Computed values

Hf2BiNaO6 (space group I-42m) by PET-OMat-S (machine-learned potential) (remark: without LO-TO splitting) => maximum zone-center phonon frequency (no LO-TO splitting) 803 1/cm
SnZnCl6 (space group R-3) by MACE-MPA-0 (machine-learned potential) (remark: without LO-TO splitting) => maximum zone-center phonon frequency (no LO-TO splitting) 307 1/cm
GaCd3N (space group Pm-3m), on the lattice of Zn3GaN by PET-OMAD-S (machine-learned potential) (remark: without LO-TO splitting) => maximum zone-center phonon frequency (no LO-TO splitting) 680 1/cm
ZrSi3C3Sn (space group P3m1) by PET-OMAD-S (machine-learned potential) (remark: without LO-TO splitting) => maximum zone-center phonon frequency (no LO-TO splitting) 856 1/cm
InPS2Te2 (space group C2) by PET-OMAD-S+D3(BJ) (machine-learned potential) (remark: doubtful: it relaxed to a cell whose proportions differ from the given one's by over 8%; without LO-TO splitting) => maximum zone-center phonon frequency (no LO-TO splitting) 489 1/cm
rock-salt LiCl (space group Fm-3m), +1% biaxial strain in the (001) plane by PET-MAD-S 1.6 (machine-learned potential) (remark: without LO-TO splitting) => maximum zone-center phonon frequency (no LO-TO splitting) 210 1/cm [measured: LiCl (Fm-3m): highest zone-centre phonon 201 cm⁻¹ (film, far-infrared transmission)]
RbCl (space group Pm-3m), +2.4% biaxial strain in the (110) plane by DFT (PBEsol) (remark: without LO-TO splitting) => maximum zone-center phonon frequency (no LO-TO splitting) 105 1/cm [measured: RbCl (Fm-3m): highest zone-centre phonon 118 cm⁻¹ (film, far-infrared transmission)]
Si2N2O (space group Cmc21), +3% biaxial strain in the (001) plane, other dimensions held by DFT (PBEsol) (remark: without LO-TO splitting) => maximum zone-center phonon frequency (no LO-TO splitting) 987 1/cm
Co3IrGeSi3 (space group R3), at 5 GPa by DFT (PBEsol) (remark: without LO-TO splitting) => maximum zone-center phonon frequency (no LO-TO splitting) 424 1/cm
MoB4 (space group Immm) by DFT (PBEsol) (remark: without LO-TO splitting) => maximum zone-center phonon frequency (no LO-TO splitting) 881 1/cm
Hf3As4 (space group I-43d) by PET-OMat-S (machine-learned potential) (remark: without LO-TO splitting) => maximum zone-center phonon frequency (no LO-TO splitting) 198 1/cm
antifluorite Li2Se (space group Fm-3m) by DFT (PBEsol) (remark: without LO-TO splitting) => maximum zone-center phonon frequency (no LO-TO splitting) 352 1/cm
Ga2MgGeN4 (space group I-4), +0.75% biaxial strain in the (001) plane by PET-OMat-S (machine-learned potential) (remark: without LO-TO splitting) => maximum zone-center phonon frequency (no LO-TO splitting) 658 1/cm
ThB6 (space group Pm-3m), +0.8% biaxial strain in the (001) plane by DFT (PBEsol) (remark: without LO-TO splitting) => maximum zone-center phonon frequency (no LO-TO splitting) 1331 1/cm
MoTiN2 (space group P-6m2), at 9 GPa by PET-OMat-S (machine-learned potential) (remark: without LO-TO splitting) => maximum zone-center phonon frequency (no LO-TO splitting) 637 1/cm
ordered AlAs0.5Sb0.5 (space group R3m), -1% uniaxial strain along [11-20] by DFT (PBEsol) (remark: without LO-TO splitting) => maximum zone-center phonon frequency (no LO-TO splitting) 357 1/cm
tetragonal TiPbO3 (space group P4mm), -1.5% biaxial strain in the (100) plane by DFT (PBEsol) (remark: without LO-TO splitting) => maximum zone-center phonon frequency (no LO-TO splitting) 643 1/cm [measured: unstrained TiPbO3 (tetragonal perovskite, P4mm): highest zone-centre phonon 626.8 cm⁻¹ (ceramic, 300 K, unpolarised Raman)]
ordered HgS0.625Se0.375 (space group P3m1) by PET-OMat-S (machine-learned potential) (remark: without LO-TO splitting) => maximum zone-center phonon frequency (no LO-TO splitting) 256 1/cm
TaSSe (space group P-6m2) by PBE+D3(BJ) (remark: without LO-TO splitting) => maximum zone-center phonon frequency (no LO-TO splitting) 387 1/cm
Al2ScLaO6 (space group P21/c) by DFT (PBEsol) (remark: without LO-TO splitting) => maximum zone-center phonon frequency (no LO-TO splitting) 865 1/cm
Al2ScLuO6 (space group Fm-3m) by MACE-MPA-0 (machine-learned potential) (remark: without LO-TO splitting) => maximum zone-center phonon frequency (no LO-TO splitting) 913 1/cm
TiDySi (space group P4/nmm) by MACE-MPA-0 (machine-learned potential) (remark: without LO-TO splitting) => maximum zone-center phonon frequency (no LO-TO splitting) 289 1/cm
CuPt-ordered InGaP2 (space group R3m), +2% biaxial strain in the (0001) plane by PET-OMAD-S (machine-learned potential) (remark: without LO-TO splitting) => maximum zone-center phonon frequency (no LO-TO splitting) 339 1/cm [measured: unstrained InGaP2 (alloy, F-43m): highest zone-centre phonon 372 cm⁻¹ (infrared transmission)]
SnCuO2 (space group P4mm) by PBE+D3(BJ) (remark: without LO-TO splitting) => maximum zone-center phonon frequency (no LO-TO splitting) 521 1/cm